Simulation summary

When alpha-Ta2C (P-3m1) is calculated with DFT (PBE), the mean atomic volume is 14 Å³ per atom. As measured, Ta2C (P-3m1) has a volume of 13.77 Å³/atom (293 K, diffraction).